First-principles data

Within r²SCAN, orthorhombic TiZnO$_3$ (#62) is found to have an incompressibility of 216 GPa.

Within mTASK, tetragonal GeS$_2$ (#137) (3 GPa) is found to have a harmonic average of the effective mass of holes over crystal directions of 1.179 m₀.

Within r²SCAN, Co5Ga3 (Cmmm) is found to have an average DOS within approximately ±0.2 eV of the Fermi level of 0.353 states/eV per atom, an electron spin polarization in an energy window around E$_F$ of 8.47 % and a largest local spin magnetic moment μ$_{spin}$ of 2.154 μB.

Within rev-vdW-DF2, trigonal V$_2$NbSe$_4$Te$_2$ (#156) (AFM, alternating (11-20) planes) is found to have an average DOS within approximately ±0.4 eV of the Fermi level of 0.844 states/eV per atom, a largest local spin magnetic moment μ$_{spin}$ of 0.318 μB and a total energy referenced to the ferromagnetically initialised calculation of -8.69 meV per V atom.

Within MS-PBEl, PtNi2In (I-4m2) is found to have a formation energy from the elements of -0.17 eV/atom.

rhombohedral Ag$_6$AsPO$_8$ (#146) (under biaxial strain of -4.5% in the (10-10) plane) was studied in CHGNet 0.3.0 (machine-learned potential), where its strain energy equals 1.805 meV atom⁻¹ and its mean in-plane stress σ$_∥$ (positive = tensile) equals -0.590 GPa.

tetragonal KLaF$_4$ (#123) was studied in WC, where its calculated energy band gap equals 6.58 eV.

orthorhombic FeCrH (#51) (under biaxial strain of +0.75% in the (100) plane) was studied in HSE, where its calculated energy band gap equals 0.00 eV.

orthorhombic PtLaGe$_2$ (#63) (uniaxial strain ∥ [010]: +1.2%) was studied in r²SCAN, where its unit-cell parameter a equals 4.400 Å, its b-axis lattice constant equals 17.50 Å, its lattice parameter c equals 4.410 Å, its mass density equals 9.374 g/cc, its average distance from each atom to its closest neighbor equals 2.703 Å and its distance from germanium to the closest atom in its first coordination shell equals 2.482 Å. Measurements on PtLaGe2 (Cmcm) find a = 4.377, b = 17.186, c = 4.394 Å (X-ray diffraction, on the paper's own axes).

Within r²SCAN, cubic NiMn$_4$InSe$_8$ (#216) (remark: doubtful) is found to have a total magnetic moment per atom of 1.07 Bohr magnetons per atom.

VIn2AlO6 (R3) was studied in PBEsol+DMFT, where its largest long-lived d-shell local moment in the paramagnetic state equals 1.960 μB and its largest unscreened (instantaneous) d-shell local moment equals 2.143 μB.

orthorhombic Ag$_2$W$_2$NbV$_3$ (#25) (3 GPa) was studied in LDA, where its average DOS within approximately ±0.2 eV of the Fermi level equals 1.037 states/eV per atom.

Within r²SCAN, rhombohedral Ru$_5$W$_2$ (#166) is found to have an average DOS within approximately ±0.2 eV of the Fermi level of 1.075 states/eV per atom.

Within MS-B86bl, hexagonal RhSrO$_3$ (#194) is found to have a calculated energy band gap of 0.00 eV.

Within GGA-PBEsol, TiMoAs2 (Pmc21) (+1% uniaxial strain along [001]) is found to have a volume of 16.3 Å³/atom.

cubic AlAgRuTa (#216) was studied in LDA, where its average DOS within approximately ±0.2 eV of the Fermi level equals 0.933 states/eV per atom and its Fermi velocity averaged over the Fermi surface equals 2.618 10⁵ m/s.